## chalcopyrite CuInSe2 in I-42d
LDA results
average volume per atom: 23.3 Å3/atom
measured: volume 24.29 Å³/atom (diffraction)